{"compound": "Zr4TiC5", "space_group": "#12", "system": "(100) face, 4.7 Å thick layer", "method": "PBE", "density of states within about 0.2 eV of the Fermi level [states/eV per atom]": 0.971}
{"compound": "ScNbGa2", "space_group": "P4/mmm", "system": "(110) surface, 8.2 Å film", "method": "PBEsol", "work function [eV]": 3.83}
{"compound": "FePtSi2", "space_group": "#4", "system": "(001) face, 4.7 Å thick layer", "method": "rev-vdW-DF2", "remark": "doubtful", "electron affinity [eV]": 5.20}
{"compound": "W5Ge3", "space_group": "#193", "system": "neutral vacant Ge site (VGe), simulation box of 32 atoms", "method": "r2SCAN", "density of states within about 0.4 eV of the Fermi level [states/eV per atom]": 0.607}
{"compound": "monoclinic indium monoselenide", "system": "two-dimensional crystal, 3 ML", "method": "HSE06@PBE", "calculated smallest direct gap [eV]": 2.010, "experimental value": "bulk InSe (rhombohedral, R3m): smallest direct gap = 1.35 eV"}
{"compound": "ScAlN2", "space_group": "#123", "system": "(110) face, 6.5 Å thick layer", "method": "HSE06", "ionization energy [eV]": 4.27}
{"compound": "BaSrPI", "space_group": "#160", "system": "neutral vacant Ba site (VBa), simulation box of 28 atoms", "method": "PBEsol", "mean outward shift of the defect site's first shell of neighbours [Å]": 0.133, "largest shift of a host atom [Å]": 0.143}
{"compound": "GeBiSbTe4", "space_group": "#160", "method": "HSE06", "calculated smallest direct gap [eV]": 0.427, "experimental value": "GeBiSbTe4 (trigonal, R-3m): band gap = 0.2 eV"}
{"compound": "Ru2NiCu", "space_group": "#166", "system": "(11-20) face, 6.5 Å thick layer", "method": "PBEsol", "calculated band gap [eV]": 0.00}
{"compound": "BiSbTe3", "system": "Si substitutional on Sb (SiSb) (5-fold site) in a sheet, substitution level 1/6", "method": "PBE+D3(BJ)", "remark": "doubtful", "work function [eV]": 3.91}
{"compound": "Hf2ZrS3Se3", "system": "neutral vacant Se site (VSe) (next to 1 Hf and 2 Zr) in a sheet, simulation box of 27 atoms", "method": "HSE06", "remark": "doubtful: the k-mesh, or the interpolation on it, may be too coarse", "calculated widest gap near the Fermi level [eV]": 1.213, "calculated gap between filled and empty levels [eV]": 0.429, "net spin moment of the cell [μB]": 2, "largest spin moment on one atom [μB]": 0.352}
{"compound": "ZnScAlO4", "space_group": "#74", "method": "MACE-MPA-0+D3(BJ) (machine-learned potential)", "volume [Å³ per atom]": 10.8}
{"compound": "Au3Ag3Sn2", "space_group": "#38", "system": "neutral Au antisite on the Sn site (AuSn) (site 1 of 2), 32-atom supercell, elemental reference states", "method": "PET-OMAD-S (machine-learned potential)", "formation energy [eV]": 0.24}
{"compound": "PtPdS4", "space_group": "#10", "method": "rev-vdW-DF2", "mean spacing of the layers [Å]": 4.710}
{"compound": "LiF2H", "space_group": "#166", "system": "neutral vacant F site (VF), biaxial ε∥ = -2%, (0001) plane in the ordered lattice's basis, cell size 32 atoms, μi at pure-element values", "method": "SevenNet-0+D3(BJ) (machine-learned potential)", "formation energy [eV]": 6.05}
{"compound": "LaRh3B2", "space_group": "P6/mmm", "method": "PBE", "calculated band gap [eV]": 0.00, "experimental value": "band gap = 0 eV (a metal, no gap)"}
{"compound": "LAO", "space_group": "#140", "system": "neutral vacant La site (VLa), 40-atom supercell, elemental reference states", "method": "PBE", "formation energy [eV]": 11.92}
{"compound": "GeBiSb3Se7", "space_group": "#156", "method": "r²SCAN+rVV10", "lattice constant a [Å]": 4.039, "lattice constant c [Å]": 22.61}
{"compound": "4H-silicon carbide", "space_group": "#186", "method": "PBE+D4", "remark": "doubtful: it includes the strain energy of another functional's geometry", "formation energy [eV per atom]": -0.33, "experimental value": "formation enthalpy = -66.6 kJ/mol (4H)"}
{"compound": "NaLiNb2O6", "space_group": "#146", "method": "LDA", "volume [Å³ per atom]": 11.4}
{"compound": "Fe3SSe2", "space_group": "P3m1", "method": "PBE+D3(BJ)", "lattice constant a [Å]": 3.622, "lattice constant c [Å]": 18.11, "density [g/cm³]": 5.773, "mean distance to the nearest neighbour [Å]": 2.239, "mean spacing of the layers [Å]": 9.054}
{"compound": "Ti4S2Se3Te3", "space_group": "#156", "system": "Br substitutional on Te (BrTe) (site 3 of 3), substitution level 1/9", "method": "LDA", "density of states within about 0.4 eV of the Fermi level [states/eV per atom]": 0.652}
{"compound": "Sc3Ga2N5", "space_group": "#12", "method": "HSE06", "calculated band gap [eV]": 2.27}
{"compound": "HfZrBr8", "space_group": "#3", "method": "rev-vdW-DF2", "volume [Å³ per atom]": 32.3}
{"compound": "LiCuHBr", "space_group": "R3m", "system": "(11-20) surface, 5.6 Å film", "method": "PET-OMat-S (machine-learned potential)", "surface energy [J/m²]": 0.10}
{"compound": "LiCdSn", "space_group": "#194", "system": "Zn substitutional on Sn (ZnSn), 16.7% Zn doping", "method": "PBEsol", "density of states within about 0.4 eV of the Fermi level [states/eV per atom]": 0.316}
{"compound": "ScNi2", "space_group": "#227", "system": "Ca substitutional on Sc (CaSc), substitution level 1/8", "method": "PBEsol", "substitution energy [eV]": 1.26}
{"compound": "hcp nickel", "system": "(10-10) face, 8.5 Å thick layer", "method": "r²SCAN+rVV10", "calculated band gap [eV]": 0.00, "experimental value": "bulk Ni (phase not stated): band gap = 0 eV (a metal, no gap)"}
{"compound": "RuIr3O8", "space_group": "#12", "method": "MACE-MPA-0 (machine-learned potential)", "bulk modulus [GPa]": 255}
{"compound": "Sc3Al2N5", "space_group": "#12", "system": "(100) face, 17.6 Å thick layer", "method": "PBEsol", "mean distance to the nearest neighbour [Å]": 2.048, "distance between the film's outermost nuclei [Å]": 16.44, "shortest distance between two atoms [Å]": 1.856}
{"compound": "Ga2SeS", "space_group": "P-3m1", "system": "sheet, 2 layers", "method": "HSE06@PBE", "calculated band gap [eV]": 2.56}
{"compound": "AlGaP2", "space_group": "P-4m2", "system": "Cd substituting for Al, 1 in 8", "method": "PBE", "lattice constant a [Å]": 3.911, "lattice constant c [Å]": 5.531, "mean distance from the doped site to its 4 nearest neighbours [Å]": 2.525, "change in volume per atom [%]": 1.270}